DFT results

crystal & symmetry & case & experiment & theory & remark & result \\
\hline
CoNi & No. 51 & P = 20 GPa & CoNi (fcc, Fm-3m) at ambient pressure: shear modulus = 69.6 GPa, Young's modulus = 183.4 GPa (tensile test) & PET-OMat-S (machine-learned potential) & - & Hill shear modulus 142.9 GPa; VRH-averaged elastic modulus E 370.2 GPa; Poisson's ratio (Voigt–Reuss–Hill average) 0.295; longitudinal wave velocity of the polycrystalline aggregate 7.025 km s⁻¹; transverse sound velocity v_t of the polycrystalline aggregate 3.787 km s⁻¹; Debye characteristic temperature from elastic data 588.1 K \\
wolframite InTaO4 & - & (001) biaxial strain, ε = -1% & unstrained InTaO4 (P2/c): volume = 11.98 Å³/atom (diffraction) & PBEsol & - & volume per atom 12.0 A^3/atom \\
Ti4NbCo5 & No. 123 & (100) biaxial strain, ε = -0.8% & - & PBEsol+DMFT & - & largest local d moment surviving at long times in the paramagnet 0.433 μB; maximum instantaneous local moment of a d shell 1.752 μB; ratio of the quasiparticle effective mass to the band mass 1.495 \\
Pb2SnS3 & No. 38 & uniaxial [001] strain of -1.5%, laterally clamped & - & HSE06 & - & calculated E_g (direct) 1.220 eV \\
Cs2CAs2 & No. 139 & - & - & HSE06 & - & calculated E_gap 1.98 eV \\
Co3Fe3Cu2 & Cmmm & - & - & PET-OMat-S (machine-learned potential) & - & bulk modulus B_0 166 GPa \\
Fe6Co3PdNi2 & No. 123 & - & - & HSE06 & - & net magnetization 2.17 Bohr magnetons per atom \\
Ta3Nb2C5 & No. 71 & (010) biaxial strain, ε = +0.75% & - & r2SCAN-L & - & electronic density of states near the Fermi level (within about 0.2 eV) 0.345 states/eV per atom \\
SnPt4S10 & C2/m & - & - & r2SCAN+D3(BJ) & - & directional harmonic mean hole mass ⟨1/m_h*⟩⁻¹ 1.479 m0 \\
NaCaCoH6 & No. 216 & at the lattice parameters of NaSrCoH6 & - & HSE06 & - & calculated E_g (direct) 4.420 eV \\
In5GaTe8 & No. 82 & - & - & LDA & - & electronic density of states near the Fermi level (within about 0.4 eV) 0.312 states/eV per atom \\
YOF & No. 194 & - & - & r2SCAN & doubtful & directional harmonic mean hole mass ⟨1/m_h*⟩⁻¹ 3.068 m0 \\
Lu3NiGa2In3 & No. 189 & - & - & HSE06 & - & electronic density of states near the Fermi level (within about 0.2 eV) 0.198 states/eV per atom \\
C10H10F6IN2P & No. 12 & - & - & SevenNet-0+D3(BJ) (machine-learned potential) & - & frequency of the lowest Γ-point optical mode (negative values denote imaginary frequencies) -61.92 cm⁻¹ \\
RhIn & No. 12 & - & RhIn (Pm-3m): volume = 16.32 Å³/atom (diffraction) & r2SCAN & - & volume per atom 17.0 A^3/atom \\
NaBaTiBiO6 & No. 216 & (001) biaxial strain, ε = +1% & - & PBEsol & - & strain energy 2.403 meV atom⁻¹; half-trace of the in-plane stress tensor (compression negative) 3.131 GPa \\
GaAl5P6 & No. 157 & uniaxial strain ∥ [11-20]: +0.5% & - & HSE06@PBE & - & calculated E_g (direct) 2.930 eV \\
SnSi5C6 & R3 & - & - & GFN1-xTB (tight binding) & - & directional harmonic mean hole mass ⟨1/m_h*⟩⁻¹ 1.051 m0 \\
C4H8N2O2Se & No. 2 & (010) biaxial strain, ε = +0.5% & - & r2SCAN+D3(BJ) & - & calculated E_gap 2.58 eV \\
Sn2PSe2 & R-3m & +1.6% uniaxial strain along [11-20], other dimensions held & - & r2SCAN+D3(BJ) & - & average nearest-neighbor distance ⟨d_NN⟩ 2.718 Å; d_min(Sn–first shell) 2.709 Å; longest Sn–neighbour distance in the first coordination sphere 2.776 Å \\
Mg3Pt3Ga2 & No. 71 & - & - & PET-OMat-S (machine-learned potential) & - & frequency of the lowest Γ-point optical mode (negative values denote imaginary frequencies) 60.98 cm⁻¹ \\
KSc2NbO6 & R3 & - & - & r2SCAN & - & lowest photon energy hν with α ≥ 10 μm⁻¹ 4.221 eV; optical reflectance for 589 nm light 13.74 %; refractive index at 589 nm 2.178; extinction coefficient κ (λ = 589 nm) 0.000; refractive index at 193 nm 2.280; extinction coefficient κ (λ = 193 nm) 1.234 \\
In2STe2 & C2/m & - & - & mBEEF & - & calculated E_g (direct) 1.642 eV \\
CuAgAl2Te4 & P1 & - & - & r2SCAN & - & enthalpy of formation -0.38 eV atom⁻¹ \\
Ti2Co3Al2 & No. 160 & - & - & SevenNet-l3i5 (machine-learned potential) & - & volume per atom 13.3 A^3/atom \\
Hf3GaN2 & No. 71 & - & - & PET-OMAD-S (machine-learned potential) & - & enthalpy of formation -1.13 eV atom⁻¹ \\
TaMoN2 & No. 25 & Pmm2-ordered, unlike-pair fraction 33% & - & LDA & - & electronic density of states near the Fermi level (within about 0.4 eV) 0.398 states/eV per atom \\
La3Ga & No. 123 & - & - & r2SCAN & - & volume per atom 32.0 A^3/atom \\
PtAu5 & No. 189 & uniaxial strain ∥ [1-100]: -3% & - & EAM (force field) & - & strain energy 5.552 meV atom⁻¹; axial stress under uniaxial loading (tensile positive) -3.310 GPa \\
W2Mo2CrN5 & P3m1 & - & - & PBEsol & - & electronic density of states near the Fermi level (within about 0.2 eV) 0.615 states/eV per atom \\
B2 TiRu & Pm-3m & +1.5% uniaxial strain along [111] & - & r2SCAN & - & electronic density of states near the Fermi level (within about 0.2 eV) 0.223 states/eV per atom; average Fermi velocity 7.389 10⁵ m/s; strain energy 2.243 meV atom⁻¹; axial stress under uniaxial loading (tensile positive) 3.470 GPa \\
CaLi4As2 & No. 166 & - & - & r2SCAN & - & effective mass of electrons 0.41 m0 \\